Calculated properties

r²SCAN run on LaCu in Cmcm, no spin finished: computed E_gap = 0.00 eV
HSE06 run on orthorhombic tungsten trioxide (WO3) in Pbcm finished: computed E_gap = 2.70 eV; vs measured: WO3 (P21/c): band gap = 2.7 eV
the study of doping limits (r2SCAN, against HSE06's band edges) run on LaGaSe2 in P21/m finished: depth of the n-type pinning level below the bottom of the conduction band = -0.09 eV
r²SCAN run on tetragonal Nb7Ga24Pb in P4/mmm finished: ρ = 8.03 g/cm3, decomposition energy (negative if stable) = 114 meV per atom, atomization energy per atom = 3.82 eV atom⁻¹, D(EF) = 0.24 per eV per atom
r2SCAN+rVV10 run on orthorhombic Bi2O2(TeO3) in Aem2, orbitals: Bi O Te finished: monolayer CBM Te(p) fraction = 37 %
r2SCAN+rVV10 run on monoclinic Ag2HgSiTe3Se in Cm finished: elastic shear modulus = 11 GPa, tensile modulus = 31 GPa
r²SCAN run on hexagonal HfNi6Si4(20-21) slab in P-6m2 (remark: on the NiSi side of (20−21), N next to Hf, H to Hf and Ni) finished: energy barrier for NH3 dissociation from the molecularly adsorbed state (r²SCAN) = 0.83 eV, r2SCAN transition-state energy for NH3 dissociation = -0.671 eV
GGA-PBEsol run on B2 ruthenium monosilicide(210) slab finished: surface formation energy = 2.28 J m⁻²
r2SCAN+rVV10 run on orthorhombic Ag2GeS3 in P2_12_12_1 finished: computed E_gap = 1.38 eV; vs measured: Ag2GeS3 (Cmc21): optical gap = 2.04 eV (extrapolated as for an indirect gap, at an unstated temperature, by diffuse reflectance, on a polycrystalline sample)
GGA-PBEsol run on orthorhombic ZrFeP(101) slab in Pnma, NSP calculation finished: vacuum work function = 3.46 eV
HSE06 run on tetragonal AgHg2AlSe4 in I-42m finished: computed direct band gap = 0.99 eV, computed band gap with SOC = 0.90 eV
r2SCAN+U run on tetragonal Ba24AlV7O40 in I-4m2 (remark: the magnetic order is undecided) finished: net magnetization = 0.03 μB per atom